Simulation summary

gallium(II) sulfide (GaS) in R3m, #160 | PBE+D3(BJ) | static dielectric constant 9.0; vs expt.: GaS (P63/mmc): static permittivity 8.63 (average over crystal directions)
pyrochroite MnH2O2 | HSE06 (remark: not the ground state) | theoretical E$_{gap}$ 2.81 eV
AsTe$_{2}$I in Pmma, #51 | WC | atomic volume 31.5 Å3/atom
NiAg$_{3}$ in P4/mmm, #123 | PBEsol | formation energy per atom 0.14 eV/atom
Bi$_{2}$ScAlO$_{6}$ in P4/mmm, #123, at 16 GPa | r2SCAN | atomic volume 11.1 Å3/atom
MgCu$_{2}$ in Fd-3m, #227 | PBE | average DOS within approximately ±0.2 eV of the Fermi level 0.414 states/eV per atom
Pb4ZnSnTe6 in P-3m1 | MACE-MPA-0 (machine-learned potential) | frequency of the lowest Γ-point optical mode (negative values denote imaginary frequencies) -29.79 1/cm
lead monoxide (PbO), two-dimensional structure | PBE | CBM depth below vacuum 2.03 eV
Ti$_{6}$BSi$_{2}$ in P-62m, #189 | r2SCAN | average DOS within approximately ±0.2 eV of the Fermi level 0.578 states/eV per atom
MgZn7O8 in Cm, +2% uniaxial strain along [100] | PBE+D3(BJ) | hole eff. mass (directional harmonic avg.) 0.585 m_0 | E$_{strained}$ − E$_{unstrained}$ 1.749 meV per atom | stress along the uniaxial loading direction (positive for tension) 2.473 GPa
silicon carbide (SiC) in P-6m2, #187 | PBEsol | atomic volume 9.0 Å3/atom; vs expt.: SiC (R3m): volume 10.36 Å³/atom (diffraction)
TiBiFe2O6 in R3, under uniaxial strain of -1.5% in the [11-20] direction | PBE (remark: doubtful: the cells may differ in a second way, such as a distortion that only some of them made, so their differences needn't come from the stated change) | atomic volume 11.8 Å3/atom
MgAgAs-type LuAuSn | PBE+SOC | average DOS within approximately ±0.2 eV of the Fermi level 0.093 states/eV per atom
Cd2In3GaO8 in R-3m, -1.6% biaxial strain in the (0001) plane | PBE | strain component in the direction normal to (0001) 1.376 %
Bi$_{5}$GaSe$_{4}$Te$_{5}$ in P3m1, #156 | PBE+D3(BJ) | formation energy per atom -0.27 eV/atom
Bi$_{2}$Sb$_{2}$As$_{3}$Br$_{3}$ in Cm, #8 | PBE+D3(BJ) | minimum distance from Bi to its nearest neighbors 2.794 Å | distance from Bi to its farthest first-shell neighbor 2.977 Å
Na3Mn2TaO6 in Fddd | r2SCAN | net spin moment 0.00 μB/atom
ScAlO3 in R3c, +2% biaxial strain in the (0001) plane | PBE (remark: doubtful) | conduction-band effective mass 3.51 m_0
K2NiF4-type Sr$_{2}$MnO$_{4}$, -2% strain applied along the [110] axis | PBEsol (remark: doubtful) | hole eff. mass (directional harmonic avg.) 3.032 m_0
GaTaC$_{2}$ in P6$_{3}$mc, #186 | PET-OMat-S (machine-learned potential) | bulk modulus K 152 GPa
Zr$_{6}$CN$_{5}$ in C2/m, #12 | LDA | average DOS within approximately ±0.4 eV of the Fermi level 0.296 states/eV per atom
SrAl$_{2}$HfO$_{6}$ in P4/mmm, #123 | PBEsol | a-axis length 3.671 Å | c-axis lattice parameter 7.358 Å | ρ$_{calc}$ 6.967 g/cc | average nearest-neighbor distance ⟨d$_{NN}$⟩ 1.972 Å
In2AlAs3 in I-4m2, -3.6% biaxial strain in the (110) plane | r2SCAN | frequency of the lowest Γ-point optical mode (negative values denote imaginary frequencies) 49.68 1/cm
TaW$_{7}$ in P2/m, #10, -2.25% strain applied along the [001] axis | PBEsol | atomic volume 15.7 Å3/atom